First-principles data

Within MACE-MPA-0 (machine-learned potential), Nb6V (space group C2/m) is found to have a min. optical phonon freq. at Γ (imag. as negative) of 95.97 cm⁻¹. B4P2AsSb (space group Amm2) (at 5 GPa) was studied in DFT (PBEsol), where its min. optical phonon freq. at Γ (imag. as negative) equals 109.3 cm⁻¹, its direction-averaged lattice contribution to the thermal conductivity at 300 K equals 227.1 W/m-K and its average lattice thermal conductivity of the isotopically pure crystal at 300 K equals 269.2 W/m-K. cubic Cu7Si (space group Fm-3m) was studied in DFT (PBEsol), where its min. optical phonon freq. at Γ (imag. as negative) equals 88.81 cm⁻¹. Cr3N (space group P6322) was studied in PET-OMat-S (machine-learned potential), where its min. optical phonon freq. at Γ (imag. as negative) equals 123.6 cm⁻¹. orthorhombic WPdPt (space group Cmcm) was studied in DFT (PBEsol), where its min. optical phonon freq. at Γ (imag. as negative) equals 84.25 cm⁻¹. Within HSE06 hybrid DFT, cubic Mg3ZnTe4 (space group P-43m) is found to have a min. optical phonon freq. at Γ (imag. as negative) of 57.58 cm⁻¹. orthorhombic VS (space group Pnma) ((001) in-plane biaxial strain of -0.5%) was studied in r2SCAN meta-GGA, where its min. optical phonon freq. at Γ (imag. as negative) equals 127.9 cm⁻¹. cubic Mg2HgSn (space group Fm-3m) was studied in r2SCAN meta-GGA, where its min. optical phonon freq. at Γ (imag. as negative) equals 61.97 cm⁻¹. Within PET-OMat-S (machine-learned potential), orthorhombic Nb2Co3Al (space group Cmmm) is found to have a min. optical phonon freq. at Γ (imag. as negative) of 73.04 cm⁻¹. tetragonal Ta3In (space group P4/mmm) was studied in PET-MAD-S 1.6 (machine-learned potential), where its min. optical phonon freq. at Γ (imag. as negative) equals 109.3 cm⁻¹. Ba2N2Br (space group C2/c) was studied in HSE06 hybrid DFT, where its min. optical phonon freq. at Γ (imag. as negative) equals 67.66 cm⁻¹. tetragonal Ca3SnTe4 (space group I-42m) was studied in DFT (PBEsol), where its min. optical phonon freq. at Γ (imag. as negative) equals 29.04 cm⁻¹. Within r2SCAN meta-GGA, MgCO3 (space group P321) (+1% uniaxial strain along [0001]) is found to have a min. optical phonon freq. at Γ (imag. as negative) of 127.3 cm⁻¹, a direction-averaged lattice contribution to the thermal conductivity at 300 K of 9.739 W/m-K, a κL perpendicular to c at 300 K of 10.34 W/m-K, a c-axis κ_lat at 300 K of 8.530 W/m-K and an average lattice thermal conductivity of the isotopically pure crystal at 300 K of 9.850 W/m-K. Experiment gives MgCO3 (R-3c) a thermal conductivity of 7.95 W/(m K) (polycrystal, 99% dense, 308 K, measured on a machined disk). Experiment gives unstrained MgCO3 (magnesite, R-3c) a thermal conductivity of 5.83 W/(m K) and a thermal conductivity of 5.84 W/(m K) (293 K). tetragonal Ga3Al4Sb7 (space group I-4m2) was studied in PET-MAD-S 1.6+D3(BJ) (machine-learned potential), where its min. optical phonon freq. at Γ (imag. as negative) equals 35.41 cm⁻¹, its direction-averaged lattice contribution to the thermal conductivity at 300 K equals 30.65 W/m-K, its κL perpendicular to c at 300 K equals 34.66 W/m-K and its average lattice thermal conductivity of the isotopically pure crystal at 300 K equals 31.16 W/m-K. orthorhombic Ba2GeSe4 (space group Ama2) ((001) in-plane biaxial strain of -0.8%) was studied in r2SCAN meta-GGA, where its min. optical phonon freq. at Γ (imag. as negative) equals 32.82 cm⁻¹, its mean high-frequency relative permittivity equals 5.302 and its isotropically averaged refractive index n(λ → ∞) equals 2.303. tetragonal ZnGa2Se4 (space group P-42m) was studied in r2SCAN meta-GGA, where its min. optical phonon freq. at Γ (imag. as negative) equals 77.38 cm⁻¹.